Computed values

Within GGA-PBEsol, Br2 Cl4 K2 Os1 (space group Imm2) is found to have a lattice constant a of 7.046 Å, a lattice constant b of 9.784 Å, a lattice constant c of 6.994 Å, a density of 3.927 g/cm³, a mean distance to the nearest neighbour of 2.615 Å and a shortest distance from Os to its first shell of neighbours of 2.323 Å.
barium titanium tin oxide (Ba3Ti2SnO9) (space group P4/mmm) (+2.4% biaxial strain in the (100) plane) was studied in SevenNet-l3i5 (machine-learned potential), where its energy relative to the unstrained cell equals 13.69 meV/atom and its mean in-plane stress, positive in tension equals 6.416 GPa.
Within SevenNet-0 (machine-learned potential), Br1 I1 Na6 O2 (space group P4/mmm) is found to have a lowest optical phonon at the zone centre (negative if imaginary) of 66.20 cm⁻¹.
SiS2 (space group P21/c) (+1.5% biaxial strain in the (100) plane) was studied in revPBE+D3(BJ), where its lowest optical phonon at the zone centre (negative if imaginary) equals 91.60 cm⁻¹.
Within DFT-LDA, ordered Mo0.5W0.5Se2 (space group P-6m2) (remark: doubtful: it includes the strain energy of another functional's geometry) is found to have an energy of formation of -0.66 eV/atom.
C1 Ge11 (space group P3m1) was studied in MACE-MPA-0 (machine-learned potential), where its bulk modulus equals 68 GPa.
Within SevenNet-l3i5 (machine-learned potential), manganese cobalt telluride (MnCoTe2) (space group Pmma) (remark: without LO-TO splitting) is found to have a top optical phonon of 231 cm-1.
Cd1 K2 O6 Se2 (space group R-3m) was studied in GGA-PBEsol, where its density equals 4.157 g/cm³, its mean distance to the nearest neighbour equals 1.966 Å, its lattice constant a equals 5.701 Å, its lattice constant c equals 18.93 Å and its mean distance from the K site to its 9 nearest neighbours equals 2.958 Å. Experimentally, Cd1 K2 O6 Se2 (R-3m) has a = 5.697, c = 18.949 Å (298 K, diffraction).
LuPtSn2 (space group P4/mmm) was studied in GGA-PBEsol, where its density of states within about 0.2 eV of the Fermi level equals 0.464 states/eV per atom and its mean Fermi velocity equals 6.966 10⁵ m/s.
Within GGA-PBEsol, cubic BaTiO3 (space group Pm-3m) is found to have a density of 6.148 g/cm³, a mean distance to the nearest neighbour of 2.154 Å, a lattice constant a of 3.979 Å and a mean distance from the Ba site to its 12 nearest neighbours of 2.813 Å. Experiment gives it a density of 6 g/cm³ (cubic perovskite, approximate) and a = 4.012 Å (cubic perovskite, cubic phase, stable above 393 K).
Co4Al3Fe intermetallic (space group P4/mmm) (+3% biaxial strain in the (100) plane) was studied in EAM (force field), where its volume equals 12.9 Å³/atom.
Mg8 S3 Se3 Te2 (space group P3m1) was studied in DFT-LDA, where its density equals 3.186 g/cm³, its mean distance to the nearest neighbour equals 2.502 Å, its lattice constant a equals 4.172 Å, its lattice constant c equals 27.06 Å and its mean distance from the Mg site to its 4 nearest neighbours equals 2.555 Å.
Within r2SCAN+D3(BJ)-ATM, F1 In1 O1 (space group Fddd) is found to have a mean electron mass of 0.26 m_e.
Within PBE0@PBE, yttrium oxide (Y2O3) (space group P2_1/m) (+1.5% biaxial strain in the (010) plane, other dimensions held) is found to have a theoretical band gap of 5.34 eV. In experiments on unstrained Y2O3 (cubic bixbyite, Ia-3), the optical gap is 5.71 eV (powder, diffuse reflectance).
Zr2CO (space group P4/mmm) was studied in MACE-MPA-0 (machine-learned potential), where its lowest optical phonon at the zone centre (negative if imaginary) equals 148.5 cm⁻¹.
Within GGA-PBEsol, a free-standing 2D crystal of Bi1 Sb1 Sn1 Te4 (-1% biaxial strain in its plane) is found to have an electron affinity of 4.19 eV.
Au2Ge2S5 (space group P-3m1) was studied in GGA-PBE (remark: doubtful), where its density of states within about 0.2 eV of the Fermi level equals 0.528 states/eV per atom.
Within RPBE, Bi3 Mn2 Rh2 Sb1 (space group Pm) is found to have a theoretical band gap of 0.00 eV.
LaLuAl2O6 (space group Imm2) was studied in DFT-LDA, where its theoretical band gap equals 4.36 eV.
strontium niobium carbide (SrNb2C2) (space group P2/m) (+1% biaxial strain in the (010) plane) was studied in GGA-PBEsol, where its density of states within about 0.2 eV of the Fermi level equals 0.634 states/eV per atom, its energy relative to the unstrained cell equals 2.624 meV/atom and its mean in-plane stress, positive in tension equals 2.482 GPa.
MnFePt6 (space group P4/mmm) (-1.6% biaxial strain in the (100) plane) was studied in SCAN, where its net moment equals 1.15 μB/atom.
Al1 Ba1 H1 Si1 (space group P3m1) (+0.5% biaxial strain in the (0001) plane) was studied in HSE06@PBE, where its theoretical smallest direct gap equals 1.509 eV.
Al2 As2 Sc2 Ta1 V1 (space group Pm) (at 3 GPa) was studied in GGA-PBEsol, where its lattice constant a equals 5.184 Å, its lattice constant b equals 3.738 Å, its lattice constant c equals 6.723 Å, its density equals 6.701 g/cm³, its mean distance to the nearest neighbour equals 2.564 Å and its shortest distance from V to its first shell of neighbours equals 2.594 Å.
Within GGA-PBE, a free-standing 2D crystal of tin tungsten sulfide (SnWS4) is found to have a density of states within about 0.2 eV of the Fermi level of 0.325 states/eV per atom.
Within optB88-vdW, barium lead titanium oxide (BaPbTi2O6) (space group P4/mmm) (at 5 GPa) is found to have a volume of 12.4 Å³/atom.
Within HSEsol, villiaumite (NaF) is found to have a theoretical band gap of 8.39 eV. Experimentally, it has a band gap of 11.6 eV (NaCl structure).
AgCrHfS4 (space group P2/m) was studied in GGA-PBEsol, where its volume equals 19.3 Å³/atom.
rutile SnO2 (space group P42/mnm) (-1.6% biaxial strain in the (001) plane) was studied in rigid-ion Morse (force field), where its volume equals 11.7 Å³/atom. Measurements on unstrained SnO2 (P42/mnm) find a volume of 11.92 Å³/atom (diffraction).
β-GaN (+1.2% biaxial strain in the (110) plane) was studied in GW (G0W0@PBE), where its theoretical band gap equals 2.65 eV. In experiments on unstrained GaN (zincblende, F-43m), the band gap is 3.3 eV (0 K).
Br1 Nd1 O1 (space group P4/nmm) was studied in GGA-PBEsol (remark: not the ground state), where its net moment equals 1.00 μB/atom.
Within r²SCAN, Cd3 Mg3 S5 Se1 (space group P3m1) is found to have an energy of formation of -1.19 eV/atom.
B3PAs2 (space group Imm2) (+2.4% biaxial strain in the (100) plane, other dimensions held) was studied in rev-vdW-DF2 (remark: without LO-TO splitting), where its top optical phonon equals 708 cm-1.